According to PET-OMAD-S+D3(BJ) (machine-learned potential), SbBr₃ (space group R-3) has an average volume per atom of 30.7 A^3/atom. Experimentally, SbBr3 (P212121) has a volume of 34.39 Å³/atom (diffraction).
According to PBEsol, GeSi2O6 (space group C222) (+1% uniaxial strain along [010]) has an average volume per atom of 14.7 A^3/atom.
At the PBE level, Mg₃ZnO₄ (space group Pm-3m) shows an average volume per atom of 9.8 A^3/atom.
According to Tersoff (force field), SiC (space group Cm) has an average volume per atom of 10.7 A^3/atom. As measured, SiC (R3m) has a volume of 10.36 Å³/atom (diffraction).
According to PBE+D3(BJ), InGaS₂ (space group R3m) (+1% biaxial strain parallel to (0001)) has an average volume per atom of 23.9 A^3/atom.
According to RPBE, Pt₂GeSi (space group Pmn2₁) has an average volume per atom of 16.4 A^3/atom.
According to PBE, hcp Tc (space group P6₃/mmc) (20 GPa) has an average volume per atom of 13.6 A^3/atom. Measurements on Tc (P63/mmc) at ambient pressure find a volume of 14.30 Å³/atom (diffraction).
According to PBEsol, Cs2Ge2Cl3I3 (space group P-4m2) has an average volume per atom of 34.7 A^3/atom.
At the PBE+D3(BJ) level, Mo4S3Se4Te (space group Cm) shows an average volume per atom of 19.4 A^3/atom.
At the PET-OMAD-S (machine-learned potential) level, HfTlAlBi2 (space group P-4m2) (-1.6% biaxial strain in the (100) plane) shows an average volume per atom of 30.4 A^3/atom.
At the LDA level, Si-III (+1.5% biaxial strain parallel to (001)) shows an average volume per atom of 18.0 A^3/atom. Measurements on unstrained Si (Ia-3) find a volume of 18.26 Å³/atom (diffraction).
At the PBEsol level, SrSnO₃ (space group Imma) shows an average volume per atom of 13.2 A^3/atom. When SrSnO3 (Pnma) is measured, the volume is 13.13 Å³/atom (diffraction).
At the LDA level, NiSi (space group Fm-3m) shows an average volume per atom of 12.4 A^3/atom. Experimentally, NiSi (Pnma) has a volume of 12.09 Å³/atom (diffraction).
According to SevenNet-l3i5+D3(BJ) (machine-learned potential), bismoclite (BiOCl) has an average volume per atom of 18.6 A^3/atom. In the lab, it shows a volume of 18.52 Å³/atom (diffraction).
According to PBE, Y₂LuScO₆ (space group P3m1) (-0.75% biaxial strain parallel to (0001)) has an average volume per atom of 12.8 A^3/atom.
At the PET-MAD-S 1.6+D3(BJ) (machine-learned potential) level, HfZrI₈ (space group P2) shows an average volume per atom of 40.1 A^3/atom.